DFT results

HfGeO<sub>4</sub> [Cmmm] by MS2 → calculated minimum vertical band gap 1.754 eV
LiInO<sub>2</sub> [R-3m], +1.5% uniaxial strain along [0001] by HSE06@PBE → calculated minimum vertical band gap 3.943 eV
ordered Sc<sub>0.75</sub>Ga<sub>0.25</sub>N [C2/m] by HSE06 → calculated minimum vertical band gap 2.397 eV
YAlTaNbO8 [P2], -1% uniaxial strain along [010] by PBE0@PBE → calculated minimum vertical band gap 6.230 eV
Ba<sub>3</sub>HfTi<sub>2</sub>O<sub>9</sub> [P4/mmm] by optB88-vdW → calculated minimum vertical band gap 1.928 eV
alpha-GeTe [R3m] by HSE06+SOC → calculated minimum vertical band gap 0.899 eV
PbSeO3 [P21/m], +0.5% uniaxial strain along [100] by PBE0@PBE → calculated minimum vertical band gap 4.692 eV; vs measured: unstrained PbSeO3 (P21/m): band gap = 3.17 eV
Ge2SSe, sheet, +1% biaxial strain in its plane by WC → calculated minimum vertical band gap 1.212 eV
SrPbBr4 [P4/nmm] by rev-vdW-DF2 → calculated minimum vertical band gap 2.681 eV
BN [Fmm2], -2.4% uniaxial strain along [100] by HSE06 → calculated minimum vertical band gap 5.981 eV; vs measured: BN (hexagonal (h-BN), P63/mmc): smallest direct gap = 6.45 eV (film, doped, 300 K, photocurrent excitation spectroscopy)
PbSbAsO<sub>6</sub> [P312] by PBE → calculated minimum vertical band gap 2.393 eV
TiSn3O8 [Immm] by PBE → calculated minimum vertical band gap 1.681 eV
ReO3-type WO<sub>3</sub>, +2.4% uniaxial strain along [111], other dimensions held by GW (G0W0@PBEsol) → calculated minimum vertical band gap 2.114 eV; vs measured: unstrained WO3 (P21/c): smallest direct gap = 3.5 eV (direct optical gap, photoelectrochemical)
MgSnSi<sub>2</sub>O<sub>7</sub> [C2] by HSE06@PBE → calculated minimum vertical band gap 5.093 eV
YSc<sub>2</sub>InN<sub>4</sub> [I4/mmm], -4.5% uniaxial strain along [110], other dimensions held by mBJ → calculated minimum vertical band gap 1.433 eV
Tl<sub>2</sub>ZnZrS<sub>4</sub> [C2/m], +3% biaxial strain in the (001) plane, other dimensions held by HSE06@PBE → calculated minimum vertical band gap 2.181 eV
LiAlO<sub>2</sub> [P4mm], on the lattice of LiGaO2 by HSE06 → calculated minimum vertical band gap 2.650 eV
Sb<sub>2</sub>SeTe<sub>2</sub> [R3m] by r²SCAN+rVV10 → calculated minimum vertical band gap 0.257 eV; vs measured: Sb2SeTe2 (alloy, R-3m): band gap = 0.38 eV (4.2 K, infrared transmission)
α-Li<sub>2</sub>O, +2% biaxial strain in the (111) plane by PBE → calculated minimum vertical band gap 4.636 eV
2H-CdI<sub>2</sub> by PBE+D3 → calculated minimum vertical band gap 2.619 eV; vs measured: CdI2 (P63mc): smallest direct gap = 3.8 eV (at an unstated temperature, by optical reflectivity, on a single crystal)
Ga2AlAs2Sb [I-4m2] by PBE (remark: doubtful: the gap is so narrow that the bands may be crossed or inverted) → calculated minimum vertical band gap 0.133 eV
GeSi<sub>5</sub> [P3m1], +2.25% biaxial strain in the (0001) plane by HSE06@PBE → calculated minimum vertical band gap 1.545 eV
ScAl3O6 [R3] by GW (G0W0@PBE) → calculated minimum vertical band gap 7.994 eV
Zr<sub>3</sub>SiO<sub>8</sub> [P-43m], +1.2% uniaxial strain along [110] by r2SCAN → calculated minimum vertical band gap 4.323 eV